{"compound": "Al2InN4Sb", "space_group": "Pm", "method": "DFT-PBEsol", "mean bond length between the Sb site and its 4 nearest neighbours [Å]": 2.197}
{"compound": "In2GaAlSb4", "space_group": "Pmm2", "method": "DFT-PBEsol", "lowest optical-branch frequency at the BZ center (negative for an imaginary mode) [cm^-1]": 41.18}
{"compound": "F4MgMn", "space_group": "Cmmm", "method": "DFT-PBE", "maximum site-projected spin moment [μ_B]": 4.471}
{"compound": "zinc-blende AlSb", "method": "MACE-MPA-0 (machine-learned potential)", "hardness (Vickers, empirical estimate) [GPa]": 3.776, "aggregate compressional wave velocity VP [km s⁻¹]": 4.591, "vt (polycrystal) [km s⁻¹]": 2.461, "Debye temperature (elastic) [K]": 263.6, "lab value": "Knoop hardness 4 GPa, longitudinal speed of sound 4.85 km/s (298 K), transverse speed of sound 2.84 km/s, Debye temperature 295 K (sphalerite, 300 K)"}
{"compound": "B3CCr3V", "space_group": "Amm2", "system": "(001) biaxial strain, ε = +1.6%", "method": "DFT-PBEsol", "density of electronic states g(E) within roughly 0.2 eV on either side of the Fermi level [states/eV per atom]": 0.682, "energy relative to the unstrained structure [meV/atom]": 7.729, "⟨σ∥⟩ (tension positive) [GPa]": 9.860}
{"compound": "CdIMnP", "space_group": "Cm", "system": "(001) biaxial strain, ε = +1%", "method": "DFT (LDA)", "volume per atom [Å³ per atom]": 24}
{"compound": "GeIrPdSi", "space_group": "Pm", "system": "(100) biaxial strain, ε = +1.2%", "method": "DFT (LDA)", "unit cell dimension a [Å]": 5.425, "b-axis lattice constant [Å]": 3.567, "lattice parameter c [Å]": 6.156, "theoretical density [g cm⁻³]": 11.13, "mean nearest-neighbour (NN) spacing [Å]": 2.425, "shortest Pd–neighbor distance in the first coordination shell [Å]": 2.418}
{"compound": "NaBiTi2O6", "space_group": "P4mm", "method": "MACE-MPA-0+D3(BJ) (machine-learned potential)", "remark": "doubtful: it relaxed to a cell whose proportions differ from the given one's by over 8%", "second-order elastic constant C44 [GPa]": 12.60, "polycrystalline Poisson's ratio ν (Hill average)": 0.329}
{"compound": "HfZr", "space_group": "P-6m2", "system": "(0001) biaxial strain, ε = +1.5%", "method": "DFT-PBEsol", "εzz (z normal to the (0001) plane) [%]": -1.149}
{"compound": "Cr4FeO8Zn", "space_group": "Cm", "method": "PBE+U", "heat of formation [eV/atom]": -2.2}
{"compound": "rock-salt CdS", "space_group": "Fm-3m", "method": "AM05", "volume per atom [Å³ per atom]": 20, "lab value": "CdS (F-43m): volume 24.81 Å³/atom (diffraction)"}
{"compound": "F3MgNa", "space_group": "Pnma", "method": "PET-MAD-S 1.6 (machine-learned potential)", "bulk modulus B [GPa]": 79, "lab value": "bulk modulus 75.6 GPa (single crystal, Brillouin scattering)"}